Calculated properties

| compound | symmetry | method | remark | volume [Å³ per atom] | lab value |
|---|---|---|---|---|---|
| villiaumite (NaF) | - | AM05 | - | 12.8 | volume 12.49 Å³/atom (341 K, diffraction) |
| Ag8SnSe6 | Pmn21 | r2SCAN | it relaxed far from the starting structure | 23.2 | volume 22.80 Å³/atom (diffraction) |
| A15 IrTi3 | - | revPBE+D3 | - | 14.8 | volume 15.64 Å³/atom (diffraction) |
| CsHoZnTe3 | Cmcm | rev-vdW-DF2 | - | 35.2 | volume 35.31 Å³/atom (153 K, diffraction) |
| fcc Ag | - | LAK | - | 19.3 | volume 17.05 Å³/atom (293 K, diffraction) |
| InLa4SbS9 | No. 92 | revPBE | - | 26.4 | volume 24.90 Å³/atom (293 K, diffraction) |
| Cu3MgO6H6Cl2 | No. 164 | PBE | - | 11.2 | volume 10.88 Å³/atom (293 K, diffraction) |
| Bi4Pd3Ce3 | No. 220 | PBE+D3 | - | 24.4 | - |